DFT results

Q: What does r2SCAN+rVV10 give for Ba8Bi5Br (space group I-4)?
A: The energy of formation is -1.37 eV per atom.

Q: What does r2SCAN give for Pu3Ir4P4 (space group Immm)?
A: The energy of formation is -1.11 eV per atom.

Q: What does r2SCAN give for Co2RuZnC (space group P4/mmm)?
A: The energy of formation is 0.10 eV per atom.

Q: What does r2SCAN give for PaPS (space group I4/mmm)?
A: The energy of formation is -1.53 eV per atom.

Q: What does r2SCAN give for BaPd5In2 (space group Immm)?
A: The energy of formation is -0.52 eV per atom.

Task: estimate the r2SCAN result for ZrAu4Zn3 (space group R-3m).
Answer: energy of formation -0.34 eV per atom

Task: estimate the r2SCAN result for MnAu4 (space group Immm).
Answer: energy of formation -0.18 eV per atom

Task: estimate the r2SCAN result for NaEuPt2P2 (space group P6_3/mmc).
Answer: energy of formation -0.96 eV per atom

Task: estimate the r2SCAN result for Ca2ScRh5Ge2 (space group P4/mbm).
Answer: energy of formation -0.73 eV per atom

Task: estimate the r2SCAN+rVV10 result for C11H8N2 (space group Fdd2).
Answer: energy of formation 0.07 eV per atom

Task: estimate the r2SCAN result for Hf2CrIr (space group Fm-3m).
Answer: energy of formation -0.48 eV per atom

Q: What does r2SCAN+rVV10 give for La6GeAs2S3 (space group C2/m)?
A: The energy of formation is -2.04 eV per atom.

Q: What does r2SCAN give for BaTiIr (space group P4/nmm)?
A: The energy of formation is -0.54 eV per atom.

Q: What does r2SCAN give for full-Heusler Co2MnAl?
A: The energy of formation is -0.36 eV per atom.
In experiments on Co2MnAl (alloy, Pm-3m), the formation enthalpy is -110.4 kJ/mol (298 K, high-temperature direct synthesis calorimetry).

Q: What does r2SCAN+rVV10 give for Sc4GeCl6 (space group Pbam)?
A: The energy of formation is -2.07 eV per atom.

Task: estimate the r2SCAN result for Sr2CaNi7B2 (space group R-3m).
Answer: energy of formation -0.22 eV per atom

Q: What does r2SCAN+U+rVV10 give for Cs2MnBr2Cl4 (space group I4/mmm)?
A: The energy of formation is -1.59 eV per atom.

Q: What does r2SCAN give for LaSc2Zn3 (space group P4/mmm)?
A: The energy of formation is -0.35 eV per atom.

Q: What does r2SCAN+U give for SrNpF6 (space group Fm-3m)?
A: The energy of formation is -4.02 eV per atom.

Task: estimate the r2SCAN result for CaMgAgGa2 (space group I-4m2).
Answer: energy of formation -0.34 eV per atom

Q: What does r2SCAN give for NiAu5 (space group Amm2)?
A: The energy of formation is 0.09 eV per atom.

Q: What does r2SCAN give for Ca3Rh4Sn2 (space group C2/m)?
A: The energy of formation is -0.57 eV per atom.

Task: estimate the r2SCAN result for V4GeC2Sb (space group P-6m2).
Answer: energy of formation -0.43 eV per atom

Q: What does r2SCAN+U give for CsFeF3 (space group Cmmm)?
A: The energy of formation is -2.74 eV per atom.

Task: estimate the r2SCAN result for Rb3Nd(BO3)2 (space group P-3m1).
Answer: energy of formation -2.61 eV per atom

Task: estimate the r2SCAN+rVV10 result for K2TlSeS (space group P2_1/m).
Answer: energy of formation -0.96 eV per atom

Task: estimate the r2SCAN result for Nb4V2Ga3N3 (space group C2/c).
Answer: energy of formation -0.79 eV per atom

Task: estimate the r2SCAN+rVV10 result for C17H11AuClN5Pt (space group Cmc2_1).
Answer: energy of formation 0.07 eV per atom

Q: What does r2SCAN give for Sr2Pd4Zn3Al (space group P-4m2)?
A: The energy of formation is -0.63 eV per atom.

Q: What does r2SCAN give for In5Ge (space group Cmmm)?
A: The energy of formation is 0.10 eV per atom.

Q: What does r2SCAN+rVV10 give for C13H16N4OS (space group P-1)?
A: The energy of formation is -0.08 eV per atom.

Task: estimate the r2SCAN result for Pd8BiAs2 (space group P-1).
Answer: energy of formation -0.34 eV per atom